Calculated properties

With SevenNet-l3i5 (machine-learned potential), we obtain for a (10-10)-oriented surface of In3Ni2 (space group P-3m1, No. 164) (t_film = 7.5 Å) a specific surface energy of 0.94 J/m^2.
Calculations on a (11-20)-oriented surface of Si2CGe (space group P3m1, No. 156) (t_film = 7.0 Å) with PBE yield a specific surface energy of 0.33 J/m^2.
With PBE, we obtain for ScBN2 (space group C2/m, No. 12) a smallest interatomic separation of 1.422 Å.
As measured, Li3PO4 (Pmn21) has a = 6.13, c = 4.87 Å (powder X-ray diffraction, on the paper's own axes) and a density of 2.46 g/cm³ (lithiophosphate, measured specific gravity). Calculations on beta-Li3PO4 (space group Pmn21, No. 31) with PBE yield an a of 6.148 Å, a b of 5.275 Å, a lattice parameter c of 4.898 Å, a crystallographic density D_x of 2.421 g/cc, an average nearest-neighbour interatomic distance of 1.704 Å and an average distance between P and its 4 nearest neighbours of 1.560 Å.
Calculations on Pb6Te2SSe3 (space group Cm, No. 8) with revTPSS yield an energy relative to the composition-weighted average of Pb2SSe and Pb2TeSe in their Cm forms of 11.45 meV/atom.
With r²SCAN+D3(BJ), we obtain for a free-standing 2D crystal of ordered SnS0.5Se1.5 (space group P21/m, No. 11) (1L) a calculated smallest direct gap of 1.274 eV.
As measured, FeSrO3 (Pm-3m) has a = 3.85 Å (perovskite). Calculations on cubic perovskite FeSrO3 (space group Pm-3m, No. 221) with PBE yield an a of 3.852 Å.
Calculations on a (110)-oriented surface of ZnAgPt2 (space group P4/mmm, No. 123) (t_film = 6.1 Å) with PBE yield a mean density of states in a window of roughly ±0.2 eV centred on E_F of 0.556 states/eV per atom.
Calculations on a (001)-oriented surface of GaCsS2-mC16 (t_film = 11.0 Å) with PET-OMat-S+D3(BJ) (machine-learned potential) yield a specific surface energy of 0.50 J/m^2.
Calculations on a (11-20)-oriented surface of Ga3PAsSb (space group P3m1, No. 156) (t_film = 8.1 Å) with BLYP yield a CBM depth below vacuum of 3.49 eV.
Calculations on ordered W0.25Mo0.75S2 (space group P-6m2, No. 187) with rVV10 (remark: doubtful: it includes the strain energy of another functional's geometry) yield an enthalpy of formation of -0.92 eV atom⁻¹.
With r²SCAN+D3(BJ), we obtain for a sheet of Hf3Zr2S9Se (space group Cm) (1 layer) a calculated bandgap of 1.37 eV.